With PBEsol+DMFT, we obtain for tetragonal GeVY [P4/nmm] a largest long-lived d-shell local moment in the paramagnetic state of 0.356 Bohr magnetons, a max. d-shell μ_inst of 1.947 Bohr magnetons and a mass enhancement m*/m of 1.149.
Calculations on a gold dopant on a magnesium site (site 2 of 2) in monoclinic ordered Mg0.5Hg0.5S [Cm] (site fraction 1/8) with LDA (remark: doubtful: the moment doesn't fit the electron count, so bands are partly filled on this k-mesh) yield a total spin magnetic moment of the cell of 0.834 Bohr magnetons and a max. atomic spin moment m_s of 0.213 Bohr magnetons.
With r²SCAN, we obtain for a silicon dopant on a magnesium site in wolframite-type MgMoO4 [P2/c] (site fraction 1/4) a calculated HOMO-LUMO gap of 0.290 eV.
With r²SCAN, we obtain for tetragonal Ge2Mn2Tm [I4/mmm] a DOS within ~0.2 eV of E_F of 0.816 states/eV per atom, a near-E_F spin polarization of -63.77 % and a max. atomic spin moment m_s of 3.831 Bohr magnetons. When it is measured, the ordered moment is 6.63 μB (polycrystal, for Tm, 2 K, neutron powder diffraction).
With GGA-PBEsol, we obtain for a neutral vacancy on the potassium sublattice in trigonal H6K2Si (54 atoms per supercell) (remark: doubtful) a total spin magnetic moment of the cell of 0.299 Bohr magnetons and a max. atomic spin moment m_s of 0.009 Bohr magnetons.
With r2SCAN+rVV10, we obtain for a sheet of orthorhombic S4SnZr [Pmn2_1] (layer count 2) a VBM depth below vacuum of 6.89 eV.
With HSE, we obtain for the (11-20) face of rhombohedral AsCuGeSe [R3m] (3.9 Å thick layer) a CBM depth below vacuum of 4.01 eV.
Calculations on In substituting for Sn in ZrSn2PtS8 [C2/m] (1 in 4) with rev-vdW-DF2 yield a calculated width of the largest electronic gap close to E_F of 0.635 eV and a calculated HOMO-LUMO gap of 0.000 eV.
With r2SCAN+rVV10, we obtain for neutral zinc on the palladium site (site 1 of 2) in monoclinic O8Pd3Zn2 [C2/m] (relative to the pure elements, supercell of 26 atoms) a formation energy of -0.19 eV.
With MACE-MPA-0 (machine-learned potential), we obtain for a neutral vacancy on the selenium sublattice in cubic Ni3Se4V [P-43m] (relative to the pure elements, supercell of 32 atoms) a formation energy of 2.88 eV.
Calculations on neutral sodium on the mercury site in tetragonal CsHgNaTe2 [I-4m2] (relative to the pure elements, supercell of 45 atoms) with LDA (remark: doubtful: it includes the strain energy of another functional's geometry) yield a formation energy of -0.39 eV.
Calculations on the (11-20) face of rhombohedral ordered AlAs0.4Sb0.6 [R3m] (4.2 Å thick layer) with r2SCAN+SOC (remark: doubtful: it includes the strain energy of another functional's geometry) yield a surface energy γ of 0.54 J/m².
Calculations on trigonal As3Ga4In2Sb3 [P31m] with PET-OMat-S+D3(BJ) (machine-learned potential) yield an enthalpy of formation of -0.14 eV/atom.
Calculations on monoclinic ordered Zr1.25Ti0.75O [Cm] with PBEsol+DMFT yield a largest long-lived d-shell local moment in the paramagnetic state of 0.108 Bohr magnetons, a max. d-shell μ_inst of 1.546 Bohr magnetons and a mass enhancement m*/m of 1.114.
With SCAN+rVV10, we obtain for the (110) face of tetragonal Nb5S2 [I4/mmm] (4.7 Å thick layer) a work function Φ of 4.05 eV.
With v2-sregTM, we obtain for tetragonal AlMoNbTi [P4mm] a DOS within ~0.2 eV of E_F of 0.491 states/eV per atom and an average v_F of 2.861 10⁵ m/s.
Calculations on a neutral vacancy on the indium sublattice in tetragonal AlInMg [I4mm] (relative to the pure elements, supercell of 27 atoms) with PET-OMAD-S (machine-learned potential) yield a formation energy of 0.44 eV.
With GGA-PBEsol, we obtain for a (101) film of Al5Co3Ni2 (parent-cubic {510} orientation, thickness of about 11 Å, with replacement of the outermost aluminum by silicon) a mean nearest-neighbour (NN) spacing of 2.397 Å, a thickness t measured between outermost atomic centres of 10.31 Å and a distance from a substituted site to the nearest host atom in the film of 2.231 Å.
With GGA-PBEsol, we obtain for the (11-20) face of trigonal Co3FePd2 [P3m1] (3.9 Å thick layer) a DOS within ~0.2 eV of E_F of 1.241 states/eV per atom and a max. atomic spin moment m_s of 2.997 Bohr magnetons.
Calculations on K2Al2Se3S [P1] with MN12-SX yield a median optical transition energy of 7.032 eV.
With OFR2, we obtain for a hafnium dopant on a zirconium site in tetragonal MgSc2Zr [P4/mmm] (site fraction 1/8) (remark: doubtful: it includes the strain energy of another functional's geometry) a substitution energy E_sub of 0.08 eV.
With GGA-PBEsol, we obtain for the (100) face of tetragonal GeLaORh [P4/nmm] (6.2 Å thick layer) a calculated band gap of 0.00 eV.
With HISS, we obtain for a neutral Zn vacancy (next to 3 Al and 9 Zn) in Zn4Al3 [P63/m] (28-atom cell) a DOS within ~0.4 eV of E_F of 0.303 states/eV per atom.
With GGA-PBEsol, we obtain for monoclinic Hg2Se3Zn [Cm] a lattice parameter a of 7.331 Å, a unit cell dimension b of 12.64 Å, a unit cell dimension c of 4.201 Å, a volumetric mass density of 7.320 g/cc, a mean nearest-neighbour (NN) spacing of 2.517 Å and an average nearest-neighbor distance around Zn (CN = 4) of 2.459 Å.